## CaB$_6$ in Pm$\bar{3}$m, #221
LDA results
incompressibility: 162 GPa
measured: bulk modulus = 170 GPa (powder, synchrotron XRD in a diamond anvil cell at room temperature)

## SnO$_2$ in C2/m, #12
PBEsol results
incompressibility: 125 GPa
measured: SnO2 (P42/mnm): bulk modulus = 212.3 GPa (adiabatic)

## LaMn2SiGeC in P4mm
PBEsol results
incompressibility: 170 GPa

## AgCu$_3$Zn$_4$ in P4/mmm, #123
PET-OMat-S (machine-learned potential) results
incompressibility: 104 GPa

## NiPtSi$_4$ in P2$_1$2$_1$2, #18, with the lattice vectors of NiPtGe$_4$
r2SCAN results
incompressibility: 83 GPa

## Cr$_2$Fe$_3$Co$_2$ in Cm, #8
MACE-MPA-0 (machine-learned potential) results
remark: doubtful: it relaxed to a cell whose proportions differ from the given one's by over 8%
incompressibility: 178 GPa

## Al$_5$P$_2$As$_3$ in I$\bar{4}$m2, #119
PET-MAD-S 1.6 (machine-learned potential) results
incompressibility: 72 GPa

## Ca$_2$Pt$_2$Pd$_2$P$_3$ in I$\bar{4}$m2, #119
PET-MAD-S 1.6 (machine-learned potential) results
incompressibility: 117 GPa

## Lu$_2$Ge$_2$O$_7$ in P4$_3$2$_1$2, #96
PBEsol results
incompressibility: 151 GPa

## Mo$_3$C$_2$ in Cmcm, #63, with the lattice vectors of Fe$_3$C$_2$
r2SCAN results
incompressibility: 901 GPa

## bcc Sr
PBEsol results
incompressibility: 13 GPa
measured: Sr (Fm-3m): bulk modulus = 11.8 GPa

## Ca$_2$SbH in P4/nmm, #129
HSE06 results
incompressibility: 44 GPa

## Ca$_2$Ta$_2$O$_7$ in Fd$\bar{3}$m, #227
r2SCAN results
incompressibility: 165 GPa

## CdSbTe$_2$Cl in C2/m, #12
PBEsol results
incompressibility: 28 GPa

## chalcopyrite CdGeAs$_2$
r2SCAN results
incompressibility: 61 GPa
measured: bulk modulus = 69.7 GPa

## Fr$_2$NaLiTe$_2$ in P$\bar{4}$m2, #115
PET-MAD-S 1.6 (machine-learned potential) results
incompressibility: 14 GPa